Calculated properties

When aluminum oxide (space group Pbca) is calculated with DFT-PBEsol, the volume is 8.5 Å³ per atom. Experiment gives Al2O3 (R-3c) a volume of 8.50 Å³/atom (diffraction).
When Sr$_3$Cd$_2$P$_4$ (space group C2/m) is calculated with PET-MAD-S 1.6 (machine-learned potential), the volume is 24.8 Å³ per atom.
We ran MS1 on TaTiSe$_4$ (space group P2/m) and found that its density of states within about 0.2 eV of the Fermi level is 0.403 states/eV per atom.
We ran DFT-PBEsol on LaGaH$_4$F$_2$ (space group I4/mmm) (remark: without LO-TO splitting) and found that its highest zone-center phonon is 1837 cm⁻¹.
When SrPdFeAs$_2$ (space group F222) (+0.8% [001] uniaxial strain) is calculated with DFT (LDA), the density of states within about 0.4 eV of the Fermi level is 0.622 states/eV per atom and the largest spin moment on one atom is 2.079 μB.
When In$_4$Al$_2$P$_3$Sb$_2$As (space group R3) ((10-10)-plane biaxial strain: -1.5%) is calculated with evGW@r2SCAN, the computed band gap is 0.50 eV.
We ran GW (G0W0@HSE06) on ordered Al$_{0.5}$Ga$_{0.5}$N (space group R-3m) and found that its computed band gap is 4.12 eV.
When Ta$_4$Nb$_4$Mo (space group I4/mmm) is calculated with MS-B86bl, the density of states within about 0.2 eV of the Fermi level is 1.204 states/eV per atom.